We ran r2SCAN meta-GGA on ScGaO₃ (C2/m, No. 12) and found that its DOS effective mass of electrons m_de is 0.48 m0, its effective electron mass m_n* in the direction of lowest mass is 0.42 m0, its effective electron mass m_n* in the direction of largest mass is 0.62 m0, its CB to CB+1 separation ΔE at the CBM k-point is 0.55 eV, its valence-band DOS effective mass is 5.60 m0 and its m_h* along the lightest direction is 1.42 m0. When calcium yttrium aluminate (CaYAlO₄) (Cmcm, No. 63) is calculated with r2SCAN meta-GGA, the DOS effective mass of electrons m_de is 0.56 m0, the effective electron mass m_n* in the direction of lowest mass is 0.52 m0, the effective electron mass m_n* in the direction of largest mass is 0.67 m0, the CB to CB+1 separation ΔE at the CBM k-point is 1.79 eV, the valence-band DOS effective mass is 3.20 m0 and the m_h* along the lightest direction is 0.81 m0. In the lab, GaSe (P-6m2) shows a hole mass of 1.1 m_e (epsilon (AB stacking), in the basal plane, 85 K, ARPES). In the lab, GaSe (phase not stated) shows an electron mass of 0.3 m_e (along c, direct-gap conduction band minimum). We ran r2SCAN+rVV10 on epsilon-gallium monoselenide and found that its DOS effective mass of electrons m_de is 0.33 m0, its effective electron mass m_n* in the direction of lowest mass is 0.25 m0, its effective electron mass m_n* in the direction of largest mass is 0.33 m0, its CB to CB+1 separation ΔE at the CBM k-point is 0.85 eV, its valence-band DOS effective mass is 0.72 m0 and its m_h* along the lightest direction is 0.15 m0. When BaAu2GeSe4 (P-421c) is calculated with r2SCAN+rVV10, the DOS effective mass of electrons m_de is 0.45 m0, the effective electron mass m_n* in the direction of lowest mass is 0.39 m0, the effective electron mass m_n* in the direction of largest mass is 0.50 m0, the CB to CB+1 separation ΔE at the CBM k-point is 0.96 eV, the valence-band DOS effective mass is 7.22 m0 and the m_h* along the lightest direction is 1.19 m0. We ran r2SCAN meta-GGA on Si₃P₂ (P3m1, No. 156) and found that its DOS effective mass of electrons m_de is 2.18 m0, its effective electron mass m_n* in the direction of lowest mass is 0.29 m0, its effective electron mass m_n* in the direction of largest mass is 1.80 m0, its CB to CB+1 separation ΔE at the CBM k-point is 0.21 eV, its valence-band DOS effective mass is 1.28 m0 and its m_h* along the lightest direction is 0.21 m0. We ran r2SCAN+D4 on AlGeTe₃ (P3̄1m, No. 162) and found that its DOS effective mass of electrons m_de is 0.80 m0, its closest approach in energy of the next band to the lowest conduction band in the vicinity of the CBM is 0.01 eV, its effective electron mass m_n* in the direction of lowest mass is 0.29 m0, its effective electron mass m_n* in the direction of largest mass is 0.83 m0, its CB to CB+1 separation ΔE at the CBM k-point is 0.41 eV and its valence-band DOS effective mass is 4.35 m0. We ran r2SCAN meta-GGA on Cs₂Tl₂V₂O₇ (R3̄m, No. 166) and found that its DOS effective mass of electrons m_de is 3.56 m0, its effective electron mass m_n* in the direction of lowest mass is 1.20 m0, its effective electron mass m_n* in the direction of largest mass is 20.98 m0, its CB to CB+1 separation ΔE at the CBM k-point is 0.00 eV, its valence-band DOS effective mass is 1.02 m0 and its m_h* along the lightest direction is 0.78 m0. We ran r2SCAN+rVV10 on PNCl2 (Cmc21) and found that its DOS effective mass of electrons m_de is 3.23 m0, its effective electron mass m_n* in the direction of lowest mass is 1.26 m0, its effective electron mass m_n* in the direction of largest mass is 2.70 m0, its CB to CB+1 separation ΔE at the CBM k-point is 1.09 eV, its valence-band DOS effective mass is 5.10 m0 and its m_h* along the lightest direction is 2.43 m0. When RbVBr₃ (P6₃/mmc, No. 194) is calculated with r2SCAN+U+rVV10, the DOS effective mass of electrons m_de is 10.17 m0, the closest approach in energy of the next band to the lowest conduction band in the vicinity of the CBM is 0.00 eV, the effective electron mass m_n* in the direction of lowest mass is 3.78 m0, the effective electron mass m_n* in the direction of largest mass is 9.89 m0, the CB to CB+1 separation ΔE at the CBM k-point is 0.13 eV and the valence-band DOS effective mass is 11.41 m0. When TlAgI2 (I4/mcm) is calculated with r2SCAN+rVV10, the DOS effective mass of electrons m_de is 0.46 m0, the effective electron mass m_n* in the direction of lowest mass is 0.32 m0, the effective electron mass m_n* in the direction of largest mass is 0.57 m0, the CB to CB+1 separation ΔE at the CBM k-point is 1.44 eV, the valence-band DOS effective mass is 0.74 m0 and the m_h* along the lightest direction is 0.62 m0. We ran r2SCAN+rVV10 on LiYPdSn (F-43m) and found that its DOS effective mass of electrons m_de is 3.74 m0, its effective electron mass m_n* in the direction of lowest mass is 0.60 m0, its effective electron mass m_n* in the direction of largest mass is 0.60 m0, its CB to CB+1 separation ΔE at the CBM k-point is 2.10 eV, its valence-band DOS effective mass is 1.44 m0 and its m_h* along the lightest direction is 0.26 m0. We ran r2SCAN+rVV10 on NbHTe₂ (R3m, No. 160) and found that its DOS effective mass of electrons m_de is 1.65 m0, its effective electron mass m_n* in the direction of lowest mass is 0.50 m0, its effective electron mass m_n* in the direction of largest mass is 0.50 m0, its CB to CB+1 separation ΔE at the CBM k-point is 1.12 eV, its valence-band DOS effective mass is 1.92 m0 and its m_h* along the lightest direction is 0.46 m0. When TlBiMo2O8 (Pccm) is calculated with r2SCAN meta-GGA, the DOS effective mass of electrons m_de is 1.70 m0, the effective electron mass m_n* in the direction of lowest mass is 0.34 m0, the effective electron mass m_n* in the direction of largest mass is 5.02 m0, the CB to CB+1 separation ΔE at the CBM k-point is 0.72 eV, the valence-band DOS effective mass is 1.41 m0 and the m_h* along the lightest direction is 0.38 m0. When BaPb₂S₃ (P3̄m1, No. 164) is calculated with r2SCAN+rVV10, the DOS effective mass of electrons m_de is 0.32 m0, the effective electron mass m_n* in the direction of lowest mass is 0.23 m0, the effective electron mass m_n* in the direction of largest mass is 0.73 m0, the CB to CB+1 separation ΔE at the CBM k-point is 1.43 eV, the valence-band DOS effective mass is 0.91 m0 and the m_h* along the lightest direction is 0.49 m0. We ran r2SCAN+D4 on Sb₂OSeS (C2/m, No. 12) and found that its DOS effective mass of electrons m_de is 0.76 m0, its closest approach in energy of the next band to the lowest conduction band in the vicinity of the CBM is 0.37 eV, its effective electron mass m_n* in the direction of lowest mass is 0.14 m0, its effective electron mass m_n* in the direction of largest mass is 2.98 m0, its CB to CB+1 separation ΔE at the CBM k-point is 0.56 eV and its valence-band DOS effective mass is 2.68 m0. When Na4CuAuSb2 (C2/m) is calculated with r2SCAN+rVV10, the DOS effective mass of electrons m_de is 0.46 m0, the effective electron mass m_n* in the direction of lowest mass is 0.23 m0, the effective electron mass m_n* in the direction of largest mass is 0.60 m0, the CB to CB+1 separation ΔE at the CBM k-point is 0.05 eV, the valence-band DOS effective mass is 0.88 m0 and the m_h* along the lightest direction is 0.20 m0. When Mg₅CdTe₂O₁₂ (P1, No. 1) is calculated with r2SCAN meta-GGA, the DOS effective mass of electrons m_de is 0.39 m0, the effective electron mass m_n* in the direction of lowest mass is 0.38 m0, the effective electron mass m_n* in the direction of largest mass is 0.42 m0, the CB to CB+1 separation ΔE at the CBM k-point is 1.90 eV, the valence-band DOS effective mass is 5.82 m0 and the m_h* along the lightest direction is 3.37 m0. We ran r2SCAN meta-GGA on Po₂TeO₆ (P3̄m1, No. 164) and found that its DOS effective mass of electrons m_de is 1.22 m0, its effective electron mass m_n* in the direction of lowest mass is 0.33 m0, its effective electron mass m_n* in the direction of largest mass is 0.33 m0, its CB to CB+1 separation ΔE at the CBM k-point is 1.96 eV, its valence-band DOS effective mass is 2.84 m0 and its m_h* along the lightest direction is 1.29 m0. We ran r2SCAN+rVV10 on thallium hafnium bromide (Tl₂HfBr₆) (Fm3̄m, No. 225) and found that its DOS effective mass of electrons m_de is 3.72 m0, its effective electron mass m_n* in the direction of lowest mass is 1.61 m0, its effective electron mass m_n* in the direction of largest mass is 1.61 m0, its CB to CB+1 separation ΔE at the CBM k-point is 0.00 eV, its valence-band DOS effective mass is 6.91 m0 and its m_h* along the lightest direction is 1.29 m0. When RbLiSnO2 (C2/m) is calculated with r2SCAN meta-GGA, the DOS effective mass of electrons m_de is 1.03 m0, the effective electron mass m_n* in the direction of lowest mass is 0.67 m0, the effective electron mass m_n* in the direction of largest mass is 2.60 m0, the CB to CB+1 separation ΔE at the CBM k-point is 1.71 eV, the valence-band DOS effective mass is 3.76 m0 and the m_h* along the lightest direction is 2.13 m0. When tellurium disulfide (TeS₂) (P3̄m1, No. 164) is calculated with r2SCAN meta-GGA, the DOS effective mass of electrons m_de is 0.25 m0, the effective electron mass m_n* in the direction of lowest mass is 0.14 m0, the effective electron mass m_n* in the direction of largest mass is 0.89 m0, the CB to CB+1 separation ΔE at the CBM k-point is 1.02 eV, the valence-band DOS effective mass is 2.10 m0 and the m_h* along the lightest direction is 0.71 m0. When Sn₂SeS (Pmc2₁, No. 26) is calculated with r2SCAN meta-GGA, the DOS effective mass of electrons m_de is 0.44 m0, the effective electron mass m_n* in the direction of lowest mass is 0.16 m0, the effective electron mass m_n* in the direction of largest mass is 0.55 m0, the CB to CB+1 separation ΔE at the CBM k-point is 0.84 eV, the valence-band DOS effective mass is 0.61 m0 and the m_h* along the lightest direction is 0.19 m0. We ran r2SCAN+rVV10 on BiAlBr₆ (P1̄, No. 2) and found that its DOS effective mass of electrons m_de is 1.15 m0, its effective electron mass m_n* in the direction of lowest mass is 0.47 m0, its effective electron mass m_n* in the direction of largest mass is 2.09 m0, its CB to CB+1 separation ΔE at the CBM k-point is 0.45 eV, its valence-band DOS effective mass is 7.52 m0 and its m_h* along the lightest direction is 2.37 m0. We ran r2SCAN+U+rVV10 on Cs₂MnVBr₆ (Fm3̄m, No. 225) and found that its DOS effective mass of electrons m_de is 0.89 m0, its closest approach in energy of the next band to the lowest conduction band in the vicinity of the CBM is 1.17 eV, its effective electron mass m_n* in the direction of lowest mass is 0.69 m0, its effective electron mass m_n* in the direction of largest mass is 0.69 m0, its CB to CB+1 separation ΔE at the CBM k-point is 1.41 eV and its valence-band DOS effective mass is 9.04 m0.